Calculated properties

- KNa3Al4S6 (space group C2/m): evGW0 from r2SCAN minimum direct band gap (evGW0) 4.30 eV
- cubic Zn3BeTe4 (zinc beryllium telluride) (space group No. 215): evGW0 from r2SCAN minimum direct band gap (evGW0) 3.16 eV
- tetragonal ordered Ge0.5Si0.5S2 (space group No. 82): evGW0 from r2SCAN minimum direct band gap (evGW0) 4.63 eV
- gamma-Sr2GeSe4: evGW0 from r2SCAN minimum direct band gap (evGW0) 3.59 eV; vs measured: band gap = 2.0 eV (optical)
- triclinic Cd3B2O6 (space group No. 2): evGW0 from r2SCAN minimum direct band gap (evGW0) 4.55 eV